DFT results

r2SCAN+rVV10 predicts that the (110) C₄H₈Cl₂NpO₃ surface [C2/c, no. 15] (top layer H (out of HC), then H, C, half a layer of H, half a layer of C, half a layer of H, C, O, C (out of HC) and O) has an isotropic surface stress f (tensile positive) of 0.0 N/m.
r2SCAN+rVV10 with HSE06 band edges gives a carbon-on-phosphorus substitution (C(P)) in Sr₂ZnSbP [P2₁/m, no. 11] (in the growth limit that most favours this defect) a defect formation energy of the +2 charge state for EF at the valence band edge of 3.56 eV, a defect formation energy of the 0 charge state for EF at the valence band edge of 2.58 eV and a defect formation energy of the -1 charge state for EF at the valence band edge of 2.97 eV.
DFT (r2SCAN) predicts that the (010) facet of zirconium indium nitride Zr₃InN [Cmcm, no. 63] (top layer half a layer of In, then 2 Zr) has a surface formation energy of 1.76 J m-2.
DFT (r2SCAN) predicts that Ti migration by the interstitial mechanism in MoS2 [P63/mmc] (bulk 2H, charge +2, unpaired electrons: 2) (remark: r2SCAN's barrier changed by -0.16 eV from the smaller supercell to the larger, so it may not be converged in the cell's size) has a migration barrier within the (0 0 1) plane of 1.10 eV.
DFT (r2SCAN) predicts that the (100) surface of Ta5As4 [I4/m] (ending in As over Ta) has an isotropic surface stress f (tensile positive) of -0.1 N/m.
DFT (r2SCAN) predicts that the (010) Ag₂Mg₂SeO₆ surface [C2/m, no. 12] (top layer AgMg, then 2 O) has a calculated surface gap of 1.31 eV.
In the lab, VO(TeO3) (P21/c) shows a volume of 12.78 Å³/atom (diffraction). r2SCAN+U gives α-VO(TeO₃) a mean atomic volume of 12.8 Å3/atom.
r2SCAN+rVV10 gives the (013) facet of potassium uranium selenide KU₂Se₆ [Immm, no. 71] (top layer Se, then Se and Se) an outward shift δz of outer Se atoms with respect to mid-slab of -0.10 Å.